- MnGe in P6/mmm: GGA-PBEsol elastic constant C13 72.05 GPa, elastic constant C33 294.0 GPa, elastic constant C44 87.78 GPa, maximum spin magnetic moment on a single atom 1.908 Bohr magnetons, Poisson's ratio (Hill) 0.233, polycrystalline longitudinal sound velocity 5.985 km s⁻¹ [expt.: MnGe (B20, P213): ordered moment = 1.81 μB (for Mn, neutron powder diffraction)]
- BiInS3 in #160: rVV10 elastic constant C13 21.99 GPa, elastic constant C33 41.81 GPa, elastic constant C44 10.91 GPa, Poisson's ratio (Hill) 0.349
- Mn5B3 in #140: GGA-PBEsol elastic constant C13 209.6 GPa, elastic constant C33 408.8 GPa, elastic constant C44 208.3 GPa, maximum spin magnetic moment on a single atom 1.324 Bohr magnetons, Poisson's ratio (Hill) 0.243, polycrystalline longitudinal sound velocity 8.378 km s⁻¹
- Mn4CuC2As in #187: r²SCAN elastic constant C13 85.35 GPa, elastic constant C33 171.9 GPa, elastic constant C44 69.00 GPa, maximum spin magnetic moment on a single atom 2.662 Bohr magnetons, Poisson's ratio (Hill) 0.289, polycrystalline longitudinal sound velocity 5.640 km s⁻¹
- Ca2CoO3Br in #129: r²SCAN+D3(BJ) elastic constant C13 25.85 GPa, elastic constant C33 50.29 GPa, elastic constant C44 26.73 GPa, Poisson's ratio (Hill) 0.213
- AlNiO3 in R3c, on the lattice of TiNiO3: r²SCAN elastic constant C13 37.92 GPa, elastic constant C33 277.9 GPa, elastic constant C44 39.03 GPa, maximum spin magnetic moment on a single atom 1.022 Bohr magnetons, Poisson's ratio (Hill) 0.297, polycrystalline longitudinal sound velocity 6.618 km s⁻¹
- TaAu3 in #187: GGA-PBEsol elastic constant C13 142.1 GPa, elastic constant C33 278.3 GPa, elastic constant C44 39.66 GPa, Poisson's ratio (Hill) 0.400, polycrystalline longitudinal sound velocity 3.525 km s⁻¹, isotropic aggregate V_S 1.437 km s⁻¹
- Sc4GaN5 in I-4m2: r²SCAN elastic constant C13 133.4 GPa, elastic constant C33 197.9 GPa, elastic constant C44 71.14 GPa, Poisson's ratio (Hill) 0.351, polycrystalline longitudinal sound velocity 7.633 km s⁻¹, isotropic aggregate V_S 3.658 km s⁻¹
- Ta2CrOs in #123: GGA-PBEsol elastic constant C13 176.6 GPa, elastic constant C33 489.2 GPa, elastic constant C44 92.88 GPa, Poisson's ratio (Hill) 0.315, polycrystalline longitudinal sound velocity 5.095 km s⁻¹, isotropic aggregate V_S 2.649 km s⁻¹
- FrNa2Ag3Sb2 in #166: GGA-PBEsol elastic constant C13 14.95 GPa, elastic constant C33 9.03 GPa, elastic constant C44 19.05 GPa, Poisson's ratio (Hill) 0.237, polycrystalline longitudinal sound velocity 2.123 km s⁻¹, isotropic aggregate V_S 1.247 km s⁻¹
- TiMn2Fe5 in #139: GGA-PBEsol (remark: doubtful: it relaxed to a cell whose proportions differ from the given one's by over 8%) elastic constant C13 118.4 GPa, elastic constant C33 240.1 GPa, elastic constant C44 117.0 GPa, maximum spin magnetic moment on a single atom 1.422 Bohr magnetons, Poisson's ratio (Hill) 0.297
- CrPd5Cu2 in #139: r²SCAN (remark: not the ground state) elastic constant C13 154.2 GPa, elastic constant C33 192.4 GPa, elastic constant C44 88.40 GPa, maximum spin magnetic moment on a single atom 3.383 Bohr magnetons, Poisson's ratio (Hill) 0.354, polycrystalline longitudinal sound velocity 4.782 km s⁻¹
- HgSbAs in P3m1: GGA-PBEsol elastic constant C13 31.26 GPa, elastic constant C33 48.38 GPa, elastic constant C44 18.08 GPa, Poisson's ratio (Hill) 0.313, polycrystalline longitudinal sound velocity 2.693 km s⁻¹, isotropic aggregate V_S 1.404 km s⁻¹
- Ru2NiAl in #123: r²SCAN elastic constant C13 198.9 GPa, elastic constant C33 346.9 GPa, elastic constant C44 176.3 GPa, Poisson's ratio (Hill) 0.281, polycrystalline longitudinal sound velocity 6.648 km s⁻¹, isotropic aggregate V_S 3.667 km s⁻¹
- Au3VS3Te in #160: r²SCAN elastic constant C13 26.62 GPa, elastic constant C33 40.69 GPa, elastic constant C44 18.40 GPa, Poisson's ratio (Hill) 0.304, polycrystalline longitudinal sound velocity 2.830 km s⁻¹, isotropic aggregate V_S 1.502 km s⁻¹
- Al4NPAs2 in #115: GGA-PBEsol elastic constant C13 70.71 GPa, elastic constant C33 113.2 GPa, elastic constant C44 56.84 GPa, median optical transition energy 4.589 eV, Poisson's ratio (Hill) 0.283, empirically estimated Vickers hardness 7.119 GPa
- FeIn3 in #136, on the lattice of RuIn3: r²SCAN elastic constant C13 40.28 GPa, elastic constant C33 67.43 GPa, elastic constant C44 33.44 GPa, maximum spin magnetic moment on a single atom 2.479 Bohr magnetons, Poisson's ratio (Hill) 0.275, polycrystalline longitudinal sound velocity 3.296 km s⁻¹
- MgBeCd2Te4 in #156: r²SCAN elastic constant C13 27.89 GPa, elastic constant C33 86.81 GPa, elastic constant C44 12.77 GPa, Poisson's ratio (Hill) 0.338, polycrystalline longitudinal sound velocity 3.525 km s⁻¹, isotropic aggregate V_S 1.742 km s⁻¹
- LuGa2 in P6/mmm: GGA-PBEsol elastic constant C13 70.10 GPa, elastic constant C33 90.87 GPa, elastic constant C44 79.88 GPa, Poisson's ratio (Hill) 0.248, polycrystalline longitudinal sound velocity 4.046 km s⁻¹, isotropic aggregate V_S 2.343 km s⁻¹
- EuCo4P3 in P4/mmm, on the lattice of EuCu4P3: r²SCAN elastic constant C13 19.54 GPa, elastic constant C33 64.23 GPa, elastic constant C44 55.44 GPa, maximum spin magnetic moment on a single atom 6.723 Bohr magnetons, Poisson's ratio (Hill) 0.060, polycrystalline longitudinal sound velocity 4.138 km s⁻¹
- LiGaS2 in #122: GGA-PBEsol elastic constant C13 41.79 GPa, elastic constant C33 64.35 GPa, elastic constant C44 33.70 GPa, Poisson's ratio (Hill) 0.303, polycrystalline longitudinal sound velocity 5.058 km s⁻¹, isotropic aggregate V_S 2.691 km s⁻¹
- La2S2HF in #187, on the lattice of La2Se2HF: HSE elastic constant C13 19.75 GPa, elastic constant C33 104.0 GPa, elastic constant C44 33.18 GPa, Poisson's ratio (Hill) 0.252, polycrystalline longitudinal sound velocity 4.779 km s⁻¹, isotropic aggregate V_S 2.751 km s⁻¹
- Mo2Zr2S5Te3 in #156, on the lattice of Mo2W2S5Te3: r²SCAN+rVV10 elastic constant C13 24.02 GPa, elastic constant C33 82.80 GPa, elastic constant C44 11.51 GPa, maximum spin magnetic moment on a single atom 0.355 Bohr magnetons, Poisson's ratio (Hill) 0.338
- ScSiSe3 in #162: r²SCAN+D3(BJ) elastic constant C13 8.95 GPa, elastic constant C33 32.79 GPa, elastic constant C44 8.53 GPa, Poisson's ratio (Hill) 0.239
- CaBeAsH in P3m1, on the lattice of CaBePH: r²SCAN elastic constant C13 40.46 GPa, elastic constant C33 128.3 GPa, elastic constant C44 66.17 GPa, Poisson's ratio (Hill) 0.202, polycrystalline longitudinal sound velocity 6.832 km s⁻¹, isotropic aggregate V_S 4.175 km s⁻¹
- SrMnO3 in #167: GGA-PBEsol (remark: not the ground state) elastic constant C13 110.1 GPa, elastic constant C33 332.7 GPa, elastic constant C44 92.69 GPa, maximum spin magnetic moment on a single atom 2.458 Bohr magnetons, Poisson's ratio (Hill) 0.329, polycrystalline longitudinal sound velocity 6.949 km s⁻¹ [expt.: SrMnO3 (cubic, Pm-3m): ordered moment = 2.6 μB (for Mn, 77 K)]
- BaPbO2 in P4/mmm: DFT-LDA elastic constant C13 57.31 GPa, elastic constant C33 190.2 GPa, elastic constant C44 34.43 GPa, Poisson's ratio (Hill) 0.311, polycrystalline longitudinal sound velocity 4.269 km s⁻¹, isotropic aggregate V_S 2.236 km s⁻¹
- RhNi3Cu4 in #139: GGA-PBEsol elastic constant C13 177.2 GPa, elastic constant C33 248.0 GPa, elastic constant C44 109.2 GPa, maximum spin magnetic moment on a single atom 0.476 Bohr magnetons, Poisson's ratio (Hill) 0.349, polycrystalline longitudinal sound velocity 5.468 km s⁻¹
- PtPdAgGa in #99: HSE elastic constant C13 121.9 GPa, elastic constant C33 186.1 GPa, elastic constant C44 63.61 GPa, Poisson's ratio (Hill) 0.342, polycrystalline longitudinal sound velocity 4.113 km s⁻¹, isotropic aggregate V_S 2.016 km s⁻¹
- AlFeNi2C in P4/mmm: GGA-PBEsol elastic constant C13 104.0 GPa, elastic constant C33 416.6 GPa, elastic constant C44 75.91 GPa, maximum spin magnetic moment on a single atom 0.709 Bohr magnetons, Poisson's ratio (Hill) 0.306, polycrystalline longitudinal sound velocity 7.103 km s⁻¹
- Pt3Ni4 in R3: GGA-PBEsol elastic constant C13 162.9 GPa, elastic constant C33 409.9 GPa, elastic constant C44 75.63 GPa, maximum spin magnetic moment on a single atom 0.716 Bohr magnetons, Poisson's ratio (Hill) 0.338, polycrystalline longitudinal sound velocity 4.871 km s⁻¹
- Sr2TeI2 in #166: PBEsol+D3(BJ) elastic constant C13 15.26 GPa, elastic constant C33 30.81 GPa, elastic constant C44 12.18 GPa, Poisson's ratio (Hill) 0.281